Simulation summary

With r²SCAN, we obtain for monoclinic AuAg₂Sn₄ [#12] (biaxially strained by +1.5% in the (001) plane) an a-axis lattice constant of 13.43 Å, a lattice parameter b of 4.496 Å, a unit-cell edge length c of 5.767 Å, a volumetric mass density of 8.856 g cm⁻³, an average nearest-neighbor distance of 2.839 Å and a min. Au–1NN distance of 2.825 Å.

With PBEsol, we obtain for pyrochlore Bi2Sn2O7 [Fd-3m] (+1% biaxial strain in the (110) plane) an average electron effective mass of 0.38 m_0.

With PBEsol+DMFT, we obtain for MnP-type molybdenum monoarsenide [#62] a largest long-lived d-shell local moment in the paramagnetic state of 0.139 μ_B, a largest instantaneous d-electron local moment of 1.760 μ_B and a quasiparticle mass renormalisation of 1.143.

With WC, we obtain for CrNiF6 [R-3] a maximum local spin moment of 1.924 μ_B.

Calculations on cubic SiN₂ [#205] (biaxially strained by -1.2% in the (001) plane) with HSE06 yield a computed minimum direct band gap of 7.437 eV, an elastic strain energy of 6.235 meV per atom and a mean in-plane stress (negative in compression) of -11.59 GPa.

With PBEsol, we obtain for tetragonal MgInSnSb [#99] a volumetric mass density of 6.295 g cm⁻³, an average nearest-neighbor distance of 3.163 Å, an a-axis lattice constant of 3.263 Å, a unit-cell edge length c of 9.404 Å and a mean bond length between the Sb site and its 12 nearest neighbours of 3.284 Å.

Calculations on orthorhombic RuNiCu₅Al [#25] (at a pressure of 8 GPa) with LAK yield a density of electronic states g(E) within roughly 0.2 eV on either side of the Fermi level of 0.689 states/eV per atom.

Calculations on orthorhombic Ge₁₃C [#44] with PBEsol yield a density of electronic states g(E) within roughly 0.4 eV on either side of the Fermi level of 0.081 states/eV per atom.

As measured, Bi2STe2 (R-3m) has a volume of 32.29 Å³/atom (diffraction). With MACE-MPA-0+D3(BJ) (machine-learned potential), we obtain for monoclinic Bi₂STe₂ [#8] a volume of 30 Å³/atom.

Calculations on tetragonal In₂SbAs [#115] with LDA yield a ΔHf of -0.1 eV per atom.

As measured, unstrained AuCu (P4/mmm) has a volume of 14.39 Å³/atom (diffraction). With PET-MAD-S 1.6 (machine-learned potential), we obtain for L10 AuCu [P4/mmm] (+1.6% uniaxial strain along [110]) a volume of 15 Å³/atom.

With PET-OMat-S (machine-learned potential), we obtain for Mn7Pd9 [I4/mmm] (remark: not the ground state) a volume of 15 Å³/atom.

With r²SCAN, we obtain for M-yttrium tantalate [#15] a relative energy vs. the P2/c polymorph of 4.43 meV per atom.

With HSE06, we obtain for orthorhombic MnPt₅ [#38] a net magnetic moment μ of 0.2 Bohr magnetons per atom.

Calculations on monoclinic TaRuCu₃Pt [#9] with HSE06 yield a computed E_gap of 0.0 eV.

Calculations on monoclinic MgCd₃S₂TeSe [#6] with r²SCAN yield an orientationally averaged effective hole mass (harmonic average) of 0.369 m_0.

With r²SCAN, we obtain for monoclinic Ni₃Sb₄ [#12] a density of electronic states g(E) within roughly 0.2 eV on either side of the Fermi level of 0.468 states/eV per atom.

In the lab, C5H4N2O2 (P21/m) at ambient pressure shows a volume of 10.17 Å³/atom (293 K, diffraction). With rVV10, we obtain for monoclinic C₅H₄N₂O₂ [#11] (at a pressure of 4 GPa) a volume of 8 Å³/atom.

With r²SCAN+rVV10, we obtain for monoclinic C₂H₁₂B₂N₂ [#14] a computed E_gap of 6.6 eV.

With r²SCAN, we obtain for LuPt2Al2 [P4/nmm] (-1% uniaxial strain along [110]) a volume of 18 Å³/atom.

With MS2, we obtain for hexagonal YRu₃AlSn [#191] (remark: doubtful: it includes the strain energy of another functional's geometry) a ΔHf of -0.2 eV per atom.

Calculations on tetragonal Hf₂Mn [#139] (fixed Ta₂Mn cell) with PBEsol yield a Debye temperature (elastic) of 277.0 K.

Calculations on C12H10I2ZnN2O4 [P-1] with r²SCAN+D3(BJ) yield a ΔHf of -0.4 eV per atom.

Calculations on rhombohedral MgPd₄O₈ [#166] (under +3.6% shear between [11-20] and [1-100]) with r²SCAN yield an average nearest-neighbor distance of 1.994 Å, a min. Mg–1NN distance of 1.923 Å and a maximum first-shell Mg–neighbour separation r_max of 2.257 Å.

With MACE-MPA-0 (machine-learned potential), we obtain for monoclinic VMoAlGe₃ [#8] a bulk modulus K of 144 GPa.

With PBEsol, we obtain for YAl3O6 [R-3] (remark: without LO-TO splitting) a highest-frequency Γ mode without LO–TO splitting of 702 cm-1.

With vdW-DF, we obtain for IrTi7 [Fmmm] (remark: doubtful: it includes the strain energy of another functional's geometry) a relative energy vs. the Fm-3m polymorph of -36.63 meV per atom.

Calculations on triclinic C₃₂H₃₄N₂O₂Te₂ [#2] with r²SCAN+D3(BJ) yield a volumetric mass density of 1.831 g cm⁻³, an average nearest-neighbor distance of 1.174 Å, a lattice parameter b of 8.400 Å and a mean bond length between the Te site and its 2 nearest neighbours of 2.074 Å.

Calculations on rhombohedral GeSi₈C [#160] (under uniaxial strain of -1.5% in the [11-20] direction) with r²SCAN yield an a-axis lattice constant of 3.727 Å, a unit-cell edge length c of 45.93 Å, a volumetric mass density of 2.817 g cm⁻³, an average nearest-neighbor distance of 2.210 Å, a min. C–1NN distance of 1.903 Å and a maximum first-shell C–neighbour separation r_max of 1.903 Å.

Measurements on Si3P4 (P-43m) find a = 5.04 Å (nanostructure, powder X-ray diffraction). With r²SCAN, we obtain for defect zinc blende Si₃P₄ a volumetric mass density of 2.643 g cm⁻³, an average nearest-neighbor distance of 2.271 Å, an a-axis lattice constant of 5.076 Å and a mean bond length between the P site and its 3 nearest neighbours of 2.271 Å.

With HSE06, we obtain for Ca5Ga4Ge [P4/mmm] (on the lattice of Ca5Ga4Sn) a computed E_gap of 0.0 eV.

Experimentally, Sb2O3 (Fd-3m) has a volume of 17.17 Å³/atom (diffraction). With TM, we obtain for hexagonal Sb₂O₃ (antimony(III) oxide) [#186] a volume of 14 Å³/atom.